Calculations on Zn2SeTe (P-4m2) with r²SCAN+D4 yield a volume of 25.3 A^3/atom.

With GGA-PBEsol, we obtain for CsCl-type MgAg (at 5 GPa) a volume of 16.7 A^3/atom. As measured, MgAg (Pm-3m) at ambient pressure has a volume of 16.85 Å³/atom (diffraction).

With PET-OMAD-S (machine-learned potential), we obtain for ilmenite-type MgGeO3 (R-3) a volume of 9.8 A^3/atom. Experimentally, it has a volume of 9.67 Å³/atom (diffraction).

With GGA-PBE, we obtain for TaW2 (I4/mmm) a volume of 16.7 A^3/atom.

Calculations on MgSiN2 (R-3m) with GGA-PBEsol yield a volume of 8.4 A^3/atom.

With MEAM (force field), we obtain for cubic NbC (+1.6% biaxial strain in the (111) plane) a volume of 12.1 A^3/atom. Experiment gives unstrained NbC (Fm-3m) a volume of 11.16 Å³/atom (diffraction).

Calculations on rock-salt SrS (at 4 GPa) with GGA-PBE yield a volume of 25.9 A^3/atom. In the lab, SrS (Fm-3m) at ambient pressure shows a volume of 27.27 Å³/atom (diffraction).

Calculations on α-MgH2 (P42/mnm) with GGA-PBEsol yield a volume of 10.0 A^3/atom. In experiments on it, the volume is 10.27 Å³/atom (diffraction).